Computed values

cubic intermetallic CrMn₂Co (Fm3̄m, #225)
functional: r2SCAN
colour CIELAB (L*): 79
colour CIELAB (a*): 0.00
colour CIELAB (b*): -1
colour CIELAB (C*): 1

orthorhombic CsNa₂Y₂(BO₃)(PO₄)₂ (Cmcm, #63)
functional: r2SCAN
electron mass (along a): 0.44 m_e
electron mass (along b): 0.52 m_e
electron mass (along c): 0.56 m_e

trigonal intermetallic Ni₃CuGa₂ (P3̄m1, #164)
functional: r2SCAN
width of hyperbolic range: 0.00 eV
mean interband ε2 from 800 to 2500 nm: 16

C5H4BaN2O5 (P-1)
functional: r2SCAN+rVV10
hole mass (at 2° from a): 6.6 m_e

orthorhombic CrIrTe (chromium iridium telluride) (Amm2, #38)
functional: r2SCAN+rVV10
net spin moment (with spin-orbit coupling): 0.29 μB per formula unit

NaAgPuSe3 (Cmcm)
functional: r2SCAN+rVV10
mean Bader basin volume (Na): 10.7 Å³
mean Bader basin volume (Ag): 20.6 Å³
mean Bader basin volume (Pu): 19.8 Å³
mean Bader basin volume (Se): 32.9 Å³

Sr5Pd3 (I4/mcm)
functional: r2SCAN
absorption of a small sphere in water (400 to 700 nm): 31 μm²/μm³
absorption of a small sphere in water (700 to 1350 nm): 8.0 μm²/μm³

tetragonal CeRh₂Si₂ (cerium rhodium silicide) (I4/mmm, #139)
functional: r2SCAN
bulk modulus: 138 GPa
lab value: bulk modulus 139 GPa (295 K, X-ray powder diffraction to 13 GPa)